CoAl3 (Pnma), (010) surface, no spin by r²SCAN -> work function 3.69 eV
KPb<sub>5</sub>ScO<sub>12</sub> (C2/m, No. 12) by r²SCAN -> volume 16.0 Å³/atom
Cs<sub>2</sub>Ga<sub>2</sub>TeSe<sub>3</sub> (P1, No. 1) by HSE -> calculated least direct gap 3.30 eV, calculated band gap with spin-orbit coupling 2.93 eV
In4Ga2O9 (C2/c) by HSE -> calculated least direct gap 3.09 eV, calculated band gap with spin-orbit coupling 2.99 eV, density 6.82 g/cm³, energy above competing phases 25 meV/atom
Sr<sub>2</sub>Sn (Pnma, No. 62) by r2SCAN+rVV10 -> volume 37.7 Å³/atom; vs experiment: volume = 37.94 Å³/atom (diffraction)
dellaite (Ca<sub>6</sub>Si<sub>3</sub>O<sub>11</sub>(OH)<sub>2</sub>) by r²SCAN -> net moment 0.00 μB/atom
CaSi2O5 (Pnma) by HSE -> calculated band gap 6.49 eV
NaLi<sub>11</sub>Cu<sub>5</sub>AgSn<sub>6</sub> (P3m1, No. 156) by r2SCAN, with faces that a learned potential relaxed and DFT didn't -> formation energy of a 5 nm particle, from slabs that a learned potential relaxed and DFT didn't -0.206 eV per atom
Li<sub>4</sub>Sr<sub>3</sub>Si<sub>2</sub>N<sub>6</sub>(201) surface (C2/m, No. 12) by r²SCAN -> surface energy 0.52 J/m2
Ir<sub>2</sub>Sb<sub>2</sub>TeS(102) surface (P2<sub>1</sub>, No. 4) by r2SCAN+rVV10 -> work function 4.96 eV
TlSr<sub>16</sub>Bi<sub>8</sub>Sc<sub>6</sub>RhO<sub>48</sub> (P-1, No. 2) by r2SCANh -> calculated band gap with spin-orbit coupling 1.86 eV, density 6.68 g/cm³, energy above competing phases 7 meV/atom
Na<sub>3</sub>La(O<sub>2</sub>)<sub>3</sub>(100) surface (P2<sub>1</sub>3, No. 198) by r²SCAN (remark: may be polar) -> surface energy 0.58 J/m2